{"formula": "B1 ScN", "case": "(001)-plane biaxial strain: +1.5%", "xc": "PBE", "energy relative to the unstrained cell [meV/atom]": 6.492, "mean in-plane stress, positive in tension [GPa]": 5.902}
{"formula": "HfGeO4", "sg": "#31", "xc": "PBE", "mean electron effective mass [m_e]": 0.35}
{"formula": "YPdSn", "sg": "#216", "xc": "LDA", "volume [Å³/atom]": 23}
{"formula": "Ga3AlN4", "sg": "Pm", "case": "at 10 GPa", "xc": "PBEsol", "lattice constant a [Å]": 5.061, "lattice constant b [Å]": 3.115, "lattice constant c [Å]": 5.391, "density [g/cm³]": 5.708, "mean distance to the nearest neighbour [Å]": 1.889, "shortest distance from Al to its first shell of neighbours [Å]": 1.865}
{"formula": "GeSi5C6", "sg": "#156", "xc": "r²SCAN+SOC", "hole mass (harmonic mean over directions) [m_e]": 0.589}
{"formula": "AlB2-type NbB2", "sg": "P6/mmm", "case": "+1.2% biaxial strain in the (0001) plane", "xc": "optB88-vdW", "remark": "without LO-TO splitting", "highest zone-center phonon frequency [cm-1]": 716}
{"formula": "moissanite-6H (SiC)", "xc": "PET-OMat-S+D3(BJ) (machine-learned potential)", "volume [Å³/atom]": 10, "lab value": "volume 10.36 Å³/atom (6-layer polytype, diffraction)"}
{"formula": "In2CdF4", "sg": "#139", "case": "keeping the In2FeF4 lattice", "xc": "PBEsol", "computed smallest direct gap [eV]": 2.247}
{"formula": "HgZnS2", "sg": "#156", "case": "pressurized to 1 GPa", "xc": "HSE06@PBE", "computed smallest direct gap [eV]": 1.488}
{"formula": "InGa2AlO6", "sg": "#146", "case": "-2.25% [1-100] uniaxial strain", "xc": "LDA", "lattice constant c [Å]": 13.59, "density [g/cm³]": 6.387, "mean distance to the nearest neighbour [Å]": 1.910, "shortest distance from Ga to its first shell of neighbours [Å]": 1.893, "longest distance from Ga to its first shell of neighbours [Å]": 2.117}
{"formula": "WMoN2", "sg": "#164", "case": "+1.5% [1-100] uniaxial strain", "xc": "PBEsol", "mean transverse strain [%]": -0.371}
{"formula": "L12 TaCo3", "xc": "EAM (force field)", "volume [Å³/atom]": 12, "lab value": "volume 12.36 Å³/atom (diffraction)"}